Computed values

TPSS run on ordered MnS₀.₅Se₀.₅ [C222, No. 21], +2.25% shear strain between [001] and [100] finished: highest spin magnetic moment among all atomic sites = 4.095 μ_B
HSE06+D3(BJ)-ATM run on MgP₂TiSe₆ [C2, No. 5] (remark: not the ground state) finished: highest spin magnetic moment among all atomic sites = 1.319 μ_B
DFT-r2SCAN run on RbCaV₃O₉ (rubidium calcium vanadium oxide) [P6̄c2, No. 188] finished: highest spin magnetic moment among all atomic sites = 0.000 μ_B
DFT-r2SCAN run on TaTiV₂O₈ (tantalum titanium vanadium oxide) [Cm, No. 8] finished: highest spin magnetic moment among all atomic sites = 1.110 μ_B
rev-vdW-DF2 run on ordered CrCl₁.₅I₁.₅ [Amm2, No. 38], on the lattice of Ti2Cl3I3 finished: highest spin magnetic moment among all atomic sites = 2.893 μ_B
PBE+U run on intermetallic Gd₂Ir₂RhAl₉ [Cmcm, No. 63] finished: highest spin magnetic moment among all atomic sites = 6.930 μ_B
PBE+U run on orthorhombic chromium(III) vanadate, -1% uniaxial strain along [001] finished: highest spin magnetic moment among all atomic sites = 2.818 μ_B; vs measured: unstrained CrVO4 (Cmcm): ordered moment 2.1 μB (powder, for Cr, 4.2 K, low-resolution neutron diffraction)
DFT-PBE run on Hg2CuTi-type Ti₂CoSi, -1% biaxial strain in the (001) plane finished: highest spin magnetic moment among all atomic sites = 1.161 μ_B, E_strained − E_unstrained = 2.489 meV per atom, average in-plane normal stress (+ tensile, − compressive) = -2.330 GPa
B3LYP run on K₂MgCrF₆ (potassium magnesium chromium fluoride) [I4/mmm, No. 139], at 5 GPa finished: highest spin magnetic moment among all atomic sites = 3.728 μ_B
DFT-PBE run on Co₄SiP₈ [I4₁/a, No. 88] finished: highest spin magnetic moment among all atomic sites = 0.000 μ_B
DFT-r2SCAN run on NaAg₂VF₆ (sodium silver vanadium fluoride) [P2₁/c, No. 14] finished: highest spin magnetic moment among all atomic sites = 1.860 μ_B
HSE03 run on iron dichloride, 2D form, on the lattice of FeBr2 (remark: doubtful: the run may have ended in a false, metastable or unconverged electronic or spin state) finished: highest spin magnetic moment among all atomic sites = 3.681 μ_B